At the PBE+D3(BJ) level, As substituting for Se in WNbS2Se2 [P-6m2] (25% As) shows a cell parameter a of 3.212 Å, a c of 12.72 Å, a doped-site bond distance d_avg, averaged over the 3 nearest neighbours of 2.779 Å and a change in cell volume per atom of -1.113 %.

At the SevenNet-0 (machine-learned potential) level, ScBiSb2Se3Te3 [Pm] shows a vt (polycrystal) of 0.972 km/s and a Debye characteristic temperature from elastic data of 101.8 K.

At the r2SCAN meta-GGA level, a hydrogen-on-nitrogen substitution (next to 3 Hf and 3 Zr) in HfZr2CN2 [P3m1] (substituted fraction x = 1/8) (remark: doubtful) shows an energy of substitution of 3.28 eV.

At the WC level, the ordered MgSn0.5Si0.5N2(100) surface [I-4] (9.5 Å thick) (remark: doubtful: it includes the strain energy of another functional's geometry) shows a surface energy per unit area of 2.94 J m⁻².

At the DFT (PBEsol) level, a film with its surfaces parallel to the (001) planes of Co (≈14 Å thick, Co → Ni substitution at the outermost Co sites) shows a workfunction of 4.92 eV.

At the DFT (PBEsol) level, Mn substituting for Cd in wurtzite CdTe [P63mc] (under +1.6% of biaxial strain in the (0001) plane, 25% Mn) shows a net spin magnetization integrated over the cell of 5 μ_B and a highest spin moment of any atom of 4.273 μ_B.

At the DFT-LDA level, the ordered Ga0.5Al0.5As0.5Sb0.5(11-20) surface [R3m] (6.2 Å thick) shows a surface energy per unit area of 0.76 J m⁻².

According to DFT (PBEsol), WSSe [P3m1] has a calculated Eg (direct) of 1.208 eV. Experimentally, WSSe (alloy, P63/mmc) has an optical gap of 1.77 eV (1 layer, micro-photoluminescence peak).

At the DFT (PBE) level, the HfO2(100) surface [P4_2/nmc] (3.6 Å thick) shows a VBM depth below vacuum of 6.19 eV.

At the HSE06@PBE level, a neutral selenium antisite on the germanium site (site 1 of 2) in a sheet of GeAsSe (24-atom supercell) (remark: doubtful) shows a VBM depth below vacuum of 5.45 eV.

According to PW91, a neutral bismuth antisite on the antimony site in In3SbBi2 [P3m1] (24-atom supercell) (remark: doubtful) has a density of states N(E) averaged over approximately EF ± 0.4 eV of 0.088 states/eV per atom.

According to HSEsol, the ZnTe(110) surface [F-43m] (13.1 Å thick) has a VBM depth below vacuum of 5.79 eV. In the lab, it shows an ionisation energy of 5.76 eV ((110) face).

At the r²SCAN+D3(BJ) level, a 2D form of β-GaS (4L) shows an electron affinity of 3.97 eV.

At the HSE06@PBE level, ordered Sn0.5Si0.5O2 [P2_1/c] shows a calculated bandgap of 3.98 eV.

At the rev-vdW-DF2 level, the orthorhombic PdGe(001) surface (6.3 Å thick) (remark: doubtful: it includes the strain energy of another functional's geometry) shows a surface energy per unit area of 1.38 J m⁻².

At the HSE06@PBE level, a 2D form of 4H-SnS2 (2L) shows a calculated Eg (direct) of 2.470 eV. Measurements on bulk SnS2 (CdI2 type (C6), P-3m1) find a smallest direct gap of 2.88 eV (direct transition, optical absorption).

According to DFT (PBEsol), TiSi [Cmmm] has a density of states N(E) averaged over approximately EF ± 0.2 eV of 0.564 states/eV per atom.

According to DFT (PBEsol), the BaCl2(10-10) surface [P-62m] (6.9 Å thick) has a surface energy per unit area of 0.30 J m⁻².

According to DFT (PBEsol), Co2Al [P-3m1] has a density of states N(E) averaged over approximately EF ± 0.2 eV of 1.073 states/eV per atom, a spin polarisation near the Fermi level of -51.20 % and a highest spin moment of any atom of 1.698 μ_B.

At the r2SCAN meta-GGA level, the (010) surface of InGaAl2Sb4 [Cm] (8.8 Å film) shows an electron affinity of 3.96 eV.

According to DFT (PBEsol), the NaCl-type MgSe(110) surface (3.9 Å thick) has a calculated bandgap of 1.71 eV. Experiment gives bulk MgSe (zincblende, F-43m) a band gap of 4.0 eV.

According to PBE+D3(BJ), a 2D form of ordered GaSe0.5S0.5 [R3m] (2L) has a cleavage energy Ecl of 0.31 J m⁻².

According to PBE+D3, the (010) surface of SiGe2N4 [P21/m] (7.6 Å film) has a VBM depth below vacuum of 5.89 eV.

At the r2SCAN meta-GGA level, the TaAg(001) surface [P4/nmm] (12.1 Å thick) shows a workfunction of 4.66 eV.